First-principles data

| Formula | Symmetry | Case | Method | Remark | Result | measured |
|---|---|---|---|---|---|---|
| TiHf₂NbO₈ | C222 | - | HSEsol | - | magnetic moment per atom 0.08 μ_B/atom | - |
| CoPt | Pmma | at p = 20 GPa | LDA (VWN) | - | near-Fermi-level density of states (DOS, window half-width ≈ 0.2 eV) 1.019 states/eV per atom; mean Fermi velocity ⟨v_F⟩ 3.330 10⁵ m/s; electron spin polarization in an energy window around E_F -50.02 %; largest local spin magnetic moment μ_spin 1.752 μ_B | CoPt (P4/mmm) at ambient pressure: ordered moment = 1.7 μB (powder, for Co, neutron diffraction) |
| Hf₂InTe₄ | P2/m | - | r2SCAN meta-GGA | - | Θ_D (elastic) 160.4 K | - |
| KMnCl3 | Pm-3m | -3% biaxial strain in the (111) plane | r2SCAN meta-GGA | - | largest local spin magnetic moment μ_spin 4.450 μ_B; energy difference ΔE with respect to the unstrained lattice 9.536 meV atom⁻¹; half-trace of the in-plane stress tensor (compression negative) -2.122 GPa | unstrained KMnCl3 (β, Pnma): ordered moment = 3.78 μB (for Mn, spiral magnetic structure) |
| cubic perovskite lanthanum orthoferrite | - | - | r2SCAN meta-GGA | - | near-Fermi-level density of states (DOS, window half-width ≈ 0.2 eV) 0.297 states/eV per atom; electron spin polarization in an energy window around E_F -34.13 %; largest local spin magnetic moment μ_spin 3.614 μ_B; energy per atom referenced to the P4/mbm structure 25.70 meV atom⁻¹ | LaFeO3 (orthorhombic perovskite, Pnma): ordered moment = 4.4 μB (for Fe, neutron diffraction) |
| SnGe₃Te₄ | Pmmm | at p = 2 GPa | r2SCAN meta-GGA | - | longest Ge–X distance (X = first-shell neighbor) 3.019 Å; relative volume change -3.486 % | - |
| VNbO4 | P21/m | - | PET-OMat-S (machine-learned potential) | without LO-TO splitting | ω_max(Γ) 890 1/cm | - |
| TaCoSi | Pnma | - | DFT-LDA | - | ΔH_f -0.81 eV atom⁻¹ | - |